Within DFT-r2SCAN, Ge2 N4 Th1 [I-4] (remark: without LO-TO splitting) is found to have a highest-frequency Γ mode without LO–TO splitting of 808 cm⁻¹.

Ir3 Y4 [I-43d] was studied in DFT-PBE, where its density equals 9.74 g cm⁻³, its formation energy with respect to competing phases equals 67 meV/atom, its atomisation energy per atom equals 6.25 eV per atom and its total DOS at the Fermi energy equals 0.48 per eV per atom.

Cs1 Na1 Te1 [P4/nmm] was studied in DFT-r2SCAN, where its optical dielectric constant calculated with r2SCAN equals 3.97.

Al1 Si1 Tc1 [P4/nmm] was studied in r2SCAN+rVV10, where its density equals 6.36 g cm⁻³, its formation energy with respect to competing phases equals -136 meV/atom and its atomisation energy per atom equals 5.75 eV per atom.

Within a fit to the RPA's screening (on r2SCAN's bands), CsAu [Pm-3m] is found to have an inverse range of the dielectric screening of 1.16 Å⁻¹.

Mg1 O2 Zn1 [Pmc21] was studied in a calculation of effective masses (r2SCAN on HSE06's structure, without spin-orbit coupling), where its hole effective mass in the lightest direction equals 1.29 m_0, its largest principal effective mass of holes equals 18.86 m_0, its energy separation to the next band at the valence band maximum equals 0.03 eV, its smallest splitting between the lowest and next conduction bands near the conduction band minimum equals 3.95 eV and its smallest separation ΔE_min to the next band for near-edge hole states equals 0.01 eV.

Ba1 S2 Sn1 [P21/c] was studied in r2SCAN+rVV10, where its total (electronic + ionic) dielectric constant equals 15.1.

Within DFT-r2SCAN, Ag2 Li2 Sn1 [R-3m] is found to have a magnetization M of 0.00 μB per atom.

MnFeAl2 [Fm-3m] was studied in DFT-PBE, where its site magnetic moment (max.) equals 2.25 Bohr magnetons, its μ0M equals 0.63 T, its absolute spin polarisation at the Fermi level equals 85 % and its magnetic energy difference ΔE = E_other − EFM (lowest-energy other order) equals 13 meV per magnetic atom. When MnFeAl2 (alloy, Pm-3m) is measured, the saturation moment per atom is 0.4725 μB (5 K, vibrating sample magnetometry).

Within DFT-r2SCAN, In2O2(CO3) [Cm] is found to have a density of 5.40 g cm⁻³, a formation energy with respect to competing phases of 43 meV/atom and an atomisation energy per atom of 4.95 eV per atom.

Within DFT-HSE06, Li7 O6 Ta1 [R3] is found to have a calculated Eg of 6.13 eV.

CsSnS3 [P-1] was studied in r2SCAN+rVV10 (remark: without LO-TO splitting), where its highest-frequency Γ mode without LO–TO splitting equals 470 cm⁻¹.

Within r2SCAN+rVV10, Au1 I3 Tl4 [Im-3m] is found to have an E_f of -0.41 eV per atom.

Within DFT-r2SCAN, Ba1 Nb2 O5 [I-4m2] is found to have a V/N of 12.9 Å^3/atom.

Within DFT-PBEsol, Be1 Pd1 Si1 [F-43m] is found to have a density of 5.68 g cm⁻³ and a total DOS at the Fermi energy of 0.37 per eV per atom.

Within r2SCAN+rVV10, H6 Na2 O6 Zr1 [P-3] is found to have an E_f of -1.79 eV per atom.